r2SCAN+rVV10 run on OsCu5 [Cmmm] finished: density of states N(E) averaged over approximately E_F ± 0.2 eV = 0.648 states/eV per atom
r2SCAN run on RhBa4AsBrCl [No. 10], [010] axis strained by +2%, remaining dimensions unchanged finished: mean NN distance = 3.203 angstrom, shortest Rh nearest-neighbour distance = 3.055 angstrom, distance from rhodium to the furthest atom in its first coordination sphere = 3.155 angstrom
PET-MAD-S 1.6 (machine-learned potential) run on TlAgSe2 [No. 166], +2.4% (11-20) biaxial strain, out-of-plane dimension fixed (remark: without LO-TO splitting) finished: highest Γ-point phonon frequency = 109 cm⁻¹
HSE06 run on InNi2Ta [No. 225] finished: density of states N(E) averaged over approximately E_F ± 0.2 eV = 0.346 states/eV per atom, mean Fermi velocity ⟨v_F⟩ = 5.374 10⁵ m/s, Hill shear modulus = 71.49 GPa, Hill-averaged Young's modulus = 190.8 GPa, c11 = 246.5 GPa, c12 = 165.2 GPa
LDA run on D022 Ni3Ta [No. 139] finished: cell volume per atom = 11.6 Å^3/atom; vs expt.: volume 12.26 Å³/atom (diffraction)
r2SCAN run on Cs2H2FCl3 [No. 42], uniaxial strain ε = -1.2% along [100] finished: cell volume per atom = 28.0 Å^3/atom
MACE-MPA-0 (machine-learned potential) run on Rb4HI3 [No. 65] finished: cell volume per atom = 45.0 Å^3/atom
PBEsol run on ZnCd2Se2Te [No. 119] finished: θ_D^el = 191.2 K
r2SCAN run on Cd6S5Se [No. 164] finished: ρ = 6.105 g/cc, mean NN distance = 2.740 angstrom, a = 3.884 angstrom, lattice parameter c = 19.03 angstrom, Cd-site bond length averaged over the 6 nearest neighbours = 2.746 angstrom
SCAN run on monoclinic NbAlO4 [No. 12] finished: calculated bandgap energy = 4.01 eV
PET-MAD-S 1.6 (machine-learned potential) run on Ag3AsS4 [No. 31] finished: cell volume per atom = 22.3 Å^3/atom; vs expt.: volume 22.33 Å³/atom (diffraction)
MACE-MPA-0+D3(BJ) (machine-learned potential) run on ordered Cd0.2Zn0.8S0.4Te0.6 [No. 160] finished: c44 = 15.16 GPa, ν_H = 0.346, polycrystalline longitudinal sound velocity = 3.793 km/s, shear sound speed (polycrystalline) = 1.840 km/s, θ_D^el = 207.9 K
r2SCAN run on ordered Cs0.5Na0.5I [No. 129] finished: formation energy = -1.71 eV/atom
PET-MAD-S 1.6+D3(BJ) (machine-learned potential) run on PN2Br5 [No. 1] finished: cell volume per atom = 32.6 Å^3/atom
GFN1-xTB (tight binding) run on GaIn2AsP2 [No. 119] finished: cell volume per atom = 25.2 Å^3/atom
HSE06 run on ScBaSiF [No. 129], +1.5% (100) biaxial strain (remark: doubtful: the k-points may have missed a band edge, or a crossing of bands) finished: calculated bandgap energy = 1.36 eV